DFT results

With PBE+U, we obtain for ZnMnPO5 [C2/c] a lattice constant a of 7.350 Å, a lattice constant b of 8.332 Å, a lattice constant c of 6.963 Å and a β of the conventional cell of 117.6 °.

Calculations on Ba3Zr2HfO9 [P-3m1] with PBE yield a lattice constant a of 5.963 Å, a lattice constant c of 7.303 Å, a density of 6.771 g/cm³ and a mean distance to the nearest neighbour of 2.279 Å.

Calculations on B$_{4}$FeLu [#55] with PBE yield a lattice constant a of 5.829 Å, a lattice constant b of 11.27 Å and a lattice constant c of 3.318 Å.

Experimentally, Li3VO4 (Pmn21) has a = 6.336, b = 5.456, c = 4.96 Å (powder X-ray diffraction, on the paper's own axes). Calculations on betaII-trilithium vanadate with PBEsol yield a lattice constant a of 6.294 Å, a lattice constant b of 5.423 Å, a lattice constant c of 4.922 Å, a density of 2.683 g/cm³, a mean distance to the nearest neighbour of 1.805 Å and a shortest distance from V to its first shell of neighbours of 1.713 Å.

Calculations on ordered InTe₀.₅Se₀.₂₅S₀.₂₅ [P3m1] (+1.5% biaxial strain in the (0001) plane) with PBE+D3(BJ) yield a lattice constant a of 4.209 Å, a lattice constant c of 16.76 Å, a density of 5.331 g/cm³, a mean distance to the nearest neighbour of 2.735 Å, a shortest distance from S to its first shell of neighbours of 2.618 Å and a longest distance from S to its first shell of neighbours of 2.618 Å.

With PBEsol, we obtain for AlGa$_{3}$N$_{4}$ [#6] (-0.75% (001) biaxial strain) a lattice constant a of 5.104 Å, a lattice constant b of 3.141 Å, a lattice constant c of 5.506 Å, a density of 5.495 g/cm³, a mean distance to the nearest neighbour of 1.913 Å and a shortest distance from Ga to its first shell of neighbours of 1.930 Å.

With PBEsol, we obtain for AlAs$_{3}$Ga$_{2}$ [#44] a lattice constant a of 4.028 Å, a lattice constant b of 12.07 Å, a lattice constant c of 5.681 Å, a density of 4.705 g/cm³, a mean distance to the nearest neighbour of 2.461 Å and a shortest distance from Al to its first shell of neighbours of 2.458 Å.

With PBEsol, we obtain for Mo$_{2}$NbW$_{2}$ [#42] (-0.75% (001) biaxial strain) a lattice constant a of 3.139 Å, a lattice constant b of 4.443 Å, a lattice constant c of 22.57 Å, a density of 13.77 g/cm³, a mean distance to the nearest neighbour of 2.716 Å and a shortest distance from W to its first shell of neighbours of 2.713 Å.

Calculations on C$_{4}$Nb$_{3}$Ta [#25] (+3.6% (100) biaxial strain) with PBEsol yield a lattice constant a of 3.058 Å, a lattice constant b of 11.06 Å, a lattice constant c of 5.601 Å, a density of 8.904 g/cm³, a mean distance to the nearest neighbour of 2.235 Å and a shortest distance from Nb to its first shell of neighbours of 2.203 Å.

With PBE+U, we obtain for Na2VSiO5 [P4/nmm] a lattice constant a of 6.493 Å and a lattice constant c of 5.196 Å.

Calculations on FeLaO$_{6}$SrTi [#216] (uniaxial [111] strain of -1.5%) with PBEsol yield a lattice constant a of 7.623 Å, a density of 6.393 g/cm³, a mean distance to the nearest neighbour of 2.044 Å, a shortest distance from Sr to its first shell of neighbours of 2.673 Å, a longest distance from Sr to its first shell of neighbours of 2.713 Å and a mean transverse strain of 0.433 %.

With PBEsol, we obtain for Al$_{3}$CoNi$_{2}$ [#123] (+2% (001) biaxial strain) a lattice constant a of 2.914 Å, a lattice constant c of 16.76 Å, a density of 6.000 g/cm³, a mean distance to the nearest neighbour of 2.484 Å, a shortest distance from Al to its first shell of neighbours of 2.468 Å and a longest distance from Al to its first shell of neighbours of 2.914 Å.

Calculations on Si2CGe [P3m1] (+1% biaxial strain in the (0001) plane) with PBEsol yield a lattice constant a of 3.478 Å, a lattice constant c of 17.57 Å, a density of 3.812 g/cm³, a mean distance to the nearest neighbour of 2.055 Å, a shortest distance from Ge to its first shell of neighbours of 2.269 Å and a longest distance from Ge to its first shell of neighbours of 2.384 Å.

Calculations on AlBrCuN [#24] (+1.6% (001) biaxial strain) with PBEsol yield a lattice constant a of 4.914 Å, a lattice constant b of 4.972 Å, a lattice constant c of 10.79 Å, a density of 4.646 g/cm³, a mean distance to the nearest neighbour of 2.029 Å and a shortest distance from N to its first shell of neighbours of 1.840 Å.

With PBEsol, we obtain for GeSiTi$_{2}$ [#12] (-1% (001) biaxial strain) a lattice constant a of 5.609 Å, a lattice constant b of 7.461 Å, a lattice constant c of 2.857 Å, a density of 5.540 g/cm³, a mean distance to the nearest neighbour of 2.606 Å and a shortest distance from Ge to its first shell of neighbours of 2.606 Å.

With PBEsol, we obtain for HfZr3O8 [P-4m2] (-1.5% biaxial strain in the (001) plane) a lattice constant a of 3.524 Å, a lattice constant c of 10.40 Å, a density of 7.456 g/cm³, a mean distance to the nearest neighbour of 2.057 Å, a shortest distance from O to its first shell of neighbours of 2.049 Å and a longest distance from O to its first shell of neighbours of 2.061 Å.

Calculations on SnGeSi2O8 [Immm] with PBEsol yield a lattice constant a of 5.760 Å, a lattice constant b of 6.167 Å, a lattice constant c of 6.312 Å, a density of 5.563 g/cm³ and a mean distance to the nearest neighbour of 1.831 Å.

With PBE, we obtain for Ba2TiPbO6 [P4/mmm] (at 2.5 GPa) a lattice constant a of 4.168 Å, a lattice constant c of 8.284 Å, a density of 7.220 g/cm³, a mean distance to the nearest neighbour of 2.188 Å, a shortest distance from Ti to its first shell of neighbours of 1.916 Å and a longest distance from Ti to its first shell of neighbours of 2.084 Å.

Calculations on PbMg5S3Se3 [Cm] with r2SCAN yield a lattice constant a of 15.10 Å, a lattice constant b of 4.184 Å, a lattice constant c of 10.10 Å, a density of 3.511 g/cm³, a mean distance to the nearest neighbour of 2.503 Å and a β of the conventional cell of 101.0 °.

With PBE, we obtain for C$_{2}$Co$_{13}$Er$_{3}$ [#191] a lattice constant a of 4.950 Å and a lattice constant c of 10.59 Å.

With r2SCAN, we obtain for C$_{2}$Cd$_{3}$Ga$_{2}$Ge$_{3}$ [#187] (under 3 GPa pressure) a lattice constant a of 3.836 Å, a lattice constant c of 14.40 Å, a density of 6.501 g/cm³, a mean distance to the nearest neighbour of 2.229 Å and a mean distance from the Ga site to its 3 nearest neighbours of 2.519 Å.

Calculations on AlC$_{6}$Ta$_{8}$Ti [#187] (+2.4% (0001) biaxial strain) with PBEsol yield a lattice constant a of 3.178 Å, a lattice constant c of 24.11 Å, a density of 12.55 g/cm³, a mean distance to the nearest neighbour of 2.294 Å, a shortest distance from C to its first shell of neighbours of 2.176 Å and a longest distance from C to its first shell of neighbours of 2.255 Å.

Experimentally, unstrained In6O12W (R-3) has a = 9.472, c = 8.939 Å (diffraction). With PBEsol, we obtain for In$_{6}$O$_{12}$W [#148] (+1.5% (0001) biaxial strain) a lattice constant a of 9.654 Å, a lattice constant c of 8.826 Å, a density of 7.445 g/cm³, a mean distance to the nearest neighbour of 2.036 Å, a shortest distance from W to its first shell of neighbours of 1.932 Å and a longest distance from W to its first shell of neighbours of 1.932 Å.

With LDA, we obtain for Al$_{2}$InP$_{3}$ [#156] a lattice constant a of 3.933 Å, a lattice constant c of 9.643 Å, a density of 3.364 g/cm³ and a mean distance to the nearest neighbour of 2.373 Å.